According to r²SCAN, CoFeGe2 (P-3m1) has a largest atomic magnetic moment of 2.52 Bohr magnetons, a μ_0M_s of 0.00 T, a spin polarization ratio at the Fermi energy (absolute value) of 0.00 % and an energy advantage of parallel spin alignment over the best alternative arrangement of -5 meV per magnetic atom.
At the r2SCAN+rVV10 level, F2NRu (P21/c) shows a computed minimum direct band gap of 0.63 eV.
According to r²SCAN, Al8Ga7Sc16Zn (Fm-3m) has a modulus of rigidity of 39 GPa and an E-modulus of 101 GPa.
At the HSE06 level, IrNa2O6Si (P21/c) shows a ΔHf of -1.5 eV per atom.
At the r2SCAN+U level, HfMoO4 (P2/c) shows a density of 7.84 g/cc and a formation energy with respect to competing phases of 68 meV per atom.
According to r2SCAN+rVV10, NiS6Sb2Sn (P21/c) (ISPIN = 1) has a density of 4.66 g/cc and a cohesive energy per atom of 3.58 eV per atom.
At the r²SCAN level, Bi2SiO5 (Cmc21) shows a B0 of 75 GPa. In experiments on Bi2SiO5 (monoclinic ferroelectric, Cc), the bulk modulus is 69 GPa (300 K, high-pressure synchrotron powder XRD).
According to r²SCAN, Ba4CoS5 (Pca21) has a computed bandgap of 0.9 eV.
According to r²SCAN, SrLa3SbSe4 (C2/c) has a V/N of 29 Å^3/atom.
According to r²SCAN, CaLaNi (Cmcm) has a B0 of 31 GPa.
According to ab initio molecular dynamics (r2SCAN, at a learned potential's melting point), Sm2Au9Al14 (I4/mmm) (temperature: melting, phases: both) (remark: with its light atoms made heavier) has an average atomic diffusion coefficient in the melt at the calculated melting point (AIMD) of 2.1 10⁻⁵ cm²/s.
At the r²SCAN level, Ga2LiNi (Fm-3m) shows a density of 6.84 g/cc, a cohesive energy per atom of 3.36 eV per atom and a density of states at the Fermi energy of 0.23 per eV per atom.
According to r2SCAN+U, SrCoO2F (P-1) has a ΔHf of -2.5 eV per atom.
At the r²SCAN level, lithium gallate (LiGaO2) (Pna21) shows a B0 of 95 GPa.
According to r²SCAN, CuIn5Sr (P4/nmm) has a density of 6.75 g/cc, a formation energy with respect to competing phases of 97 meV per atom, a cohesive energy per atom of 2.74 eV per atom and a density of states at the Fermi energy of 0.31 per eV per atom.
At the r2SCAN+rVV10 level, nickel(II) telluride (NiTe) (P4/nmm) shows a ΔHf of -0.2 eV per atom. In the lab, NiTe (NiAs type, P63/mmc) shows a formation enthalpy of -8.52 kcal/mol, or -0.185 eV/atom (298 K).
According to r2SCAN+U+rVV10, Cu5FeGa4O13Rh2 (P-6m2) has a V/N of 11 Å^3/atom.
At the r2SCAN+rVV10 level, Cu2Hg2SnSe5 (C2) shows a V/N of 25 Å^3/atom.
According to r2SCAN+rVV10, ordered InTe0.5S2.5 (P3m1) has a V/N of 24 Å^3/atom.
According to r²SCAN, TiAl3-type Pd3Tl has a relative excess of the density of states just below the Fermi level over that just above of 16 % and a smaller of the densities of states just below and just above the Fermi level of 0.32 per eV per atom.
At the r2SCAN+rVV10 level, ordered Sc0.5In0.5N (P-3m1) shows a net spin moment of 0.0 μB/atom.
According to r2SCAN+U, GeNi2O5Zn (C2) has a V/N of 10 Å^3/atom.
According to r²SCAN, Cu3O5Zn2 (P42/mmc) has a net spin moment of 0.0 μB/atom.
According to the learned potential PET-OMATPES, at its own relaxed structure and not DFT's, BaFeN3 (Cmcm) has a V0 (MLIP-relaxed structure) of 14.89 Å^3/atom, a MLIP formation energy (MLIP-relaxed structures) of -0.492 eV per atom and an energy relative to competing phases from a machine-learning potential at its own optimized geometries of -28 meV per atom.